{"compound": "Sr2MnO4", "space_group": "I4/mmm", "experiment": "volume 12.80 Å³/atom (diffraction)", "method": "DFT-PBEsol", "remark": "not the ground state", "volume [Å³ per atom]": 12.6}
{"compound": "Ba3CaSbTe2Cl", "space_group": "Immm", "method": "hybrid DFT (HSE06)", "volume [Å³ per atom]": 39.7}
{"compound": "SrIn2I4 (strontium indium iodide)", "space_group": "C2/m", "method": "rev-vdW-DF2", "volume [Å³ per atom]": 42.1}
{"compound": "Ta-Fe-Pt-Pd compound TaFePtPd", "space_group": "I-4m2", "system": "biaxially strained by +1% in the (001) plane", "method": "PET-OMat-S (machine-learned potential)", "volume [Å³ per atom]": 15.1}